According to PBE+D3(BJ), a (010)-oriented monoclinic Ga₂S₃ surface (Cc) (d_slab = 13.1 Å) has an ionization energy of 6.00 eV.
According to r2SCAN meta-GGA, rhombohedral GeTe has a mean atomic volume of 27.6 Å3/atom. Experiment gives GeTe (Fm-3m) a volume of 27.27 Å³/atom (diffraction).
At the DFT (PBEsol) level, the neutral Va_C defect (next to 2 C) in GeC₃ (P-4m2) (32-atom host supercell) (remark: doubtful) shows a total spin moment ms of the cell of 0.449 μB and a maximum local spin moment of 0.051 μB.
At the DFT (PBEsol) level, GeHf2SnO8 (P-4m2) (remark: doubtful: the cell and its end members may not have kept one structure) shows an energy of mixing ΔE_mix (reference states: GeHf₃O₈ and GeSn₃O₈, both in space group P-4m2) of -40.00 meV/atom.
According to DFT (PBEsol), the (10-10) surface of CrFeSb2 (P-3m1) (3.4 Å film) has a DOS near EF (about ±0.2 eV) of 1.158 states/eV per atom, a spin polarization P close to the Fermi level of -18.15 % and a maximum local spin moment of 3.231 μB.
At the r²SCAN+rVV10 level, MnZnCl4 (C2/m) shows a net magnetization of 0.83 μB per atom.
At the DFT-LDA level, TiPdAlAs (titanium palladium aluminum arsenide) (Pmn2₁) (remark: doubtful: it includes the strain energy of another functional's geometry) shows an enthalpy of formation of -0.53 eV per atom.
At the DFT (PBEsol) level, a (111)-oriented cubic BaCl₂ surface (d_slab = 12.8 Å) shows a conduction band minimum below the vacuum level of 1.65 eV.
At the DFT (PBE) level, Sc8Te (P-62m) shows a mean atomic volume of 24.4 Å3/atom.
At the PBE0+D3(BJ) level, Zr3S2Se4 (P-3m1) shows a calculated largest gap near EF of 1.660 eV and a calculated electronic gap between occupied and empty levels of 1.660 eV.
According to DFT-LDA, the (010) facet of TiTaAl₄ intermetallic (Amm2) (d_slab = 7.7 Å) has a nearest-neighbor distance averaged over all atoms of 2.710 angstrom, a slab thickness d between the centres of the outermost atoms of 6.138 angstrom and a shortest interatomic contact of 2.654 angstrom.
According to DFT (PBEsol), a (111)-oriented film of Be₂B (beryllium boride) (around 11 angstroms thick, outermost beryllium swapped out for manganese) has a net magnetization of 0.49 μB per atom.
At the DFT (PBE) level, the (11-20) surface of MgGeN2 (P3m1) (8.1 Å film) shows an ionization energy of 4.93 eV.
At the r²SCAN+rVV10 level, a (110)-oriented L10 PdNi surface (d_slab = 7.5 Å) (remark: doubtful: it includes the strain energy of another functional's geometry) shows a surface formation energy of 2.25 J/m2.
According to GFN1-xTB (tight binding), Al₃GaBAs₅ (R3m) (remark: doubtful: the cell and its end members may not have kept one structure) has an energy of mixing ΔE_mix (reference states: Ga₄BAs₅ and Al₄BAs₅, both in space group R3m) of -16.22 meV/atom.
According to DFT (PBEsol), SnGe₂O₆ (C2/c) has a mean atomic volume of 13.4 Å3/atom.
At the r2SCAN meta-GGA level, a (110)-oriented ordered Hf₀.₅Ti₀.₅NiSn surface (Pmn2₁) (d_slab = 3.8 Å) shows a conduction band minimum below the vacuum level of 4.11 eV.
According to DFT (PBEsol), a (11-20)-oriented GaAlNP surface (P3m1) (d_slab = 5.2 Å) has a conduction band minimum below the vacuum level of 4.11 eV.
At the r²SCAN+rVV10 level, the As_S defect in HfSnSSe₃ (P3m1) (site fraction 1/4) (remark: doubtful: the moment doesn't fit the electron count, so bands are partly filled on this k-mesh) shows a calculated largest gap near EF of 0.378 eV and a calculated electronic gap between occupied and empty levels of 0.000 eV.
At the DFT (PBEsol) level, a (11-20) film of HfB2 (about 8 Å thick) shows a work function of 4.32 eV.
At the DFT (PBE) level, a (110)-oriented ordered HfTa₀.₅Nb₀.₅C₂ surface (P4/mmm) (d_slab = 4.6 Å) shows a calculated E_gap of 0.00 eV.
According to DFT (PBE), the (10-10) facet of Hf₂ZrC₃ (hafnium zirconium carbide) (P-3m1) (d_slab = 8.6 Å) has a surface formation energy of 3.86 J/m2.
At the revPBE level, the neutral Va_Te defect (6-fold site) in a sheet of Sb₂SSeTe (20-atom cell, chemical potentials of the pure elements) (remark: doubtful: it includes the strain energy of another functional's geometry) shows an E_f of 0.95 eV.
At the DFT-LDA level, rock-salt TiN (Fm-3m) shows a DOS near EF (about ±0.4 eV) of 0.409 states/eV per atom.